First-principles data

formula	space group	case	theory	remark	result	expt.
monoclinic BiSr2SbO6	No. 14	-	r2SCAN	-	crystal density 6.80 g/cm^3; energy above the convex hull of competing phases 5 meV per atom; cohesive energy 4.78 eV per atom	-
monoclinic VTa2LaO9	No. 4	-	HSE06	-	theoretical bandgap 3.7 eV	-
MoGeSi	I4mm	-	r2SCAN	-	bulk modulus 196 GPa	-
orthorhombic SnSr2O4	No. 55	(1 1 1) surface	r2SCAN	on (111), with the saddle 0.02 eV below the gas	ΔE‡_diss from H2(g) (r²SCAN) 0 eV	-
orthorhombic LiOH·H2O	No. 46	-	r2SCAN+D4	-	volume per atom 7 Å3/atom	LiH3O2 (C2/m): volume = 7.59 Å³/atom (diffraction)
SrLaPt6P2	P-4m2	(100) surface	RPBE	-	ΔE_O (RPBE) 0.16 eV; CO adsorption energy (RPBE) -1.13 eV; relative adsorption energy Ead(O) − Ead(CO) at the RPBE level 1.29 eV	-
orthorhombic NiZrB2	No. 63	-	r2SCAN	-	G-modulus 182 GPa; modulus of elasticity in tension 437 GPa	-
monoclinic ReDyNa2O6	No. 14	-	HSE06	4f levels left out	theoretical bandgap 3.1 eV	-
triclinic Zr3Hf4BiO16	No. 1	-	HSE06	-	bandgap calculated with spin–orbit coupling (SOC) 1.61 eV	-
A15 Mo3Ge	No. 223	(1 0 0) surface	the study of adsorption in HSE06 (starting from r2SCAN's structures)	-	Ead of H using HSE06 -0.97 eV; Ead of N using HSE06 -1.18 eV; HSE06 adsorption energy of H relative to that of N 0.21 eV	-
orthorhombic PdNi2Ta	No. 59	(0 0 1) surface	the study of adsorption in BEEF-vdW (on RPBE's structures)	-	σ_BEEF-vdW(ΔE_ads(O)) 0.23 eV; σ_BEEF-vdW(ΔE_ads(C)) 0.23 eV; BEEF-vdW ensemble uncertainty in the adsorption energy difference between C and O 0.40 eV	-
tetragonal Cu4BaSe3	No. 123	-	HSE06	-	theoretical minimum direct energy gap 0.89 eV; bandgap calculated with spin–orbit coupling (SOC) 0.81 eV	-